Computed values

- brucite MgH2O2 [P-3m1]: PBEsol+D3(BJ) V/N 7.6 Å^3/atom [experiment: volume = 8.15 Å³/atom (diffraction)]
- hexagonal TiB2: GGA-PBE V/N 8.6 Å^3/atom [experiment: volume = 8.59 Å³/atom (diffraction)]
- wurtzite MgSe, -1% biaxial strain in the (0001) plane: GGA-PBE V/N 27.2 Å^3/atom
- ilmenite NaSbO3 [R-3]: GGA-PBEsol V/N 13.2 Å^3/atom [experiment: volume = 12.92 Å³/atom (diffraction)]
- AlTi2N MAX phase, at 5 GPa: PW91 V/N 12.9 Å^3/atom
- antifluorite Na2Se: r²SCAN V/N 26.0 Å^3/atom [experiment: volume = 26.31 Å³/atom (diffraction)]
- rock salt NaH, at 12 GPa: r²SCAN V/N 10.4 Å^3/atom [experiment: NaH (Fm-3m) at ambient pressure: volume = 14.53 Å³/atom (diffraction)]
- WHf2CN2 [P3m1]: r²SCAN V/N 11.4 Å^3/atom
- TiSi2 [I4/mmm]: PET-OMAD-S (machine-learned potential) V/N 13.9 Å^3/atom [experiment: TiSi2 (Fddd): volume = 14.14 Å³/atom (diffraction)]
- body-centered cubic K, at 1 GPa: LDA V/N 52.2 Å^3/atom [experiment: K (Im-3m) at ambient pressure: volume = 72.23 Å³/atom (78 K, diffraction)]
- MoTa [Cmmm]: GGA-PBE V/N 16.9 Å^3/atom
- CuRu2 [P-3m1]: r2SCAN+rVV10 V/N 13.1 Å^3/atom